Q: What does DFT-PBEsol give for BeAg2GeSe4 (Aem2)?
A: The cell volume per atom is 22.7 Å³ per atom.

Task: estimate the DFT-PBEsol result for ZnMn (P4/mmm).
Answer: isotropic aggregate VP 5.076 km/s, vt (polycrystal) 2.810 km/s and Debye temperature ΘD from the average sound velocity 399.4 K

Task: estimate the PBEsol+D3(BJ) result for ordered CdS₀.₂₅Te₀.₇₅ (P4̄3m).
Answer: cell volume per atom 30.8 Å³ per atom

Q: What does DFT-HSE06 give for In₂CuAg (P6̄m2)?
A: The electronic DOS in a window of about ±0.2 eV centered on the Fermi energy is 0.265 states/eV per atom.

Task: estimate the DFT-PBEsol result for Al₂In₂Li₄Se₃S₅ (P1) (+1% biaxial strain parallel to (100)).
Answer: conduction-band effective mass 0.31 m₀

Q: What does DFT-r2SCAN give for CoNi3 (P-6m2) (+1.5% biaxial strain in the (0001) plane, other dimensions held) (remark: doubtful)?
A: The strain energy Es is 7.903 meV/atom.

Task: estimate the DFT (LDA) result for ReLi₂Cl₆ (P3̄1m) (constrained to the Li₂ReBr₆ lattice).
Answer: maximum spin magnetic moment on a single atom 1.720 μB, shear modulus (VRH average) 4.22 GPa, Young's modulus (Voigt–Reuss–Hill average) 9.14 GPa, elastic tensor component C11 28.09 GPa, elastic tensor component C12 4.44 GPa and elastic tensor component C13 -1.79 GPa

Task: estimate the vdW-DF2 result for CO₂ (Pbcn) (at a pressure of 0.5 GPa).
Answer: calculated electronic band gap 6.22 eV

Q: What does DFT-r2SCAN give for NaCoBa₂N (P4/mmm)?
A: The calculated electronic band gap is 0.00 eV.

Task: estimate the HSEsol result for CdSiO3 (P21/c) (-1% uniaxial strain along [010]).
Answer: conduction-band effective mass 0.38 m₀

Q: What does r2SCAN+rVV10 give for VTiSi (P4/nmm) (remark: doubtful: it includes the strain energy of another functional's geometry)?
A: The ΔEf is -0.73 eV per atom.

Q: What does DFT-r2SCAN give for AlBaSiF (P4/nmm)?
A: The lattice constant a is 4.196 Å, the unit cell dimension c is 9.876 Å, the calculated density is 4.037 g/cm3 and the mean distance to the closest neighbouring atom is 2.595 Å.

Q: What does r2SCAN50 give for Hf₂Al₂O₇ (C2/m)?
A: The calculated direct band gap is 8.597 eV.

Task: estimate the DFT-HSE06 result for GaAl4AsSb4 (Imm2) (at 4 GPa).
Answer: calculated direct band gap 1.437 eV

Task: estimate the r2SCAN+D3(BJ) result for SrBa₂Cl₆ (P6̄2m) (constrained to the Ba₂SrBr₆ lattice).
Answer: hole conductivity effective mass (directional harmonic mean) 1.622 m₀

Task: estimate the DFT-PBEsol result for GaB2As3 (P63mc) (-0.5% biaxial strain in the (0001) plane).
Answer: cell volume per atom 16.2 Å³ per atom

Task: estimate the rev-vdW-DF2 result for LiCdI3 (C2/m).
Answer: cell volume per atom 36.7 Å³ per atom

Q: What does DFT-r2SCAN give for Ca3WO6 (P21/c) (+1.2% uniaxial strain along [100])?
A: The conduction-band effective mass is 1.16 m₀.

Task: estimate the DFT-HSE06 result for Ni₂Sr₂As₂N (C2/m) ([001] axis strained by +2%, remaining dimensions unchanged).
Answer: electronic DOS in a window of about ±0.2 eV centered on the Fermi energy 0.431 states/eV per atom

Q: What does PET-OMat-S (machine-learned potential) give for Li3NbS2Se2 (Cmm2)?
A: The bulk modulus B0 is 10 GPa.

Task: estimate the DFT-r2SCAN result for BiInSe₂ (R3m) (R3m ordered phase, 55% dissimilar pairs).
Answer: cell volume per atom 30.1 Å³ per atom

Task: estimate the DFT-HSE06 result for GaInB₂N₄ (I4̄2m).
Answer: bulk modulus B0 250 GPa

Task: estimate the MACE-MPA-0 (machine-learned potential) result for Ti5B6 (Cmmm).
Answer: ΔEf -0.94 eV per atom

Q: What does PBE0@PBE give for elpasolite BiAgCs₂Br₆?
A: The calculated electronic band gap is 2.75 eV.
In the lab, it shows a band gap of 2.22 eV (cubic double perovskite, powder, UV-Vis absorption).

Q: What does vdW-DF2 give for La3Zn2N3P2 (I4/mmm) (remark: doubtful: it includes the strain energy of another functional's geometry)?
A: The ΔEf is -0.95 eV per atom.

Task: estimate the B1WC result for MnNaCs₂H₆ (P3̄m1).
Answer: maximum spin magnetic moment on a single atom 2.108 μB

Task: estimate the evGW@r2SCAN result for gurimite (V₂Ba₃O₈).
Answer: calculated electronic band gap 7.21 eV
In the lab, it shows a band gap of 3.8 eV (powder, diffuse reflectance).

Q: What does TPSS give for Ti₂TaO₆ (P312)?
A: The magnetic moment is 0.11 μB per atom.

Task: estimate the HISS result for C10H4Br2N4S4 (P21/c).
Answer: conduction-band effective mass 1.46 m₀

Task: estimate the DFT-HSE06 result for Pd₂S₃ (R3̄).
Answer: electronic DOS in a window of about ±0.2 eV centered on the Fermi energy 0.234 states/eV per atom

Q: What does DFT-r2SCAN give for Al₃Ag₄ (I4mm) (+1.2% biaxial strain parallel to (001))?
A: The out-of-plane strain ε⊥ for the (001) orientation is -1.817 %.

Task: estimate the DFT-PBEsol result for InSnSb (I4mm) (on the lattice of InSnBi) (remark: doubtful).
Answer: mean Fermi speed 9.827 10⁵ m/s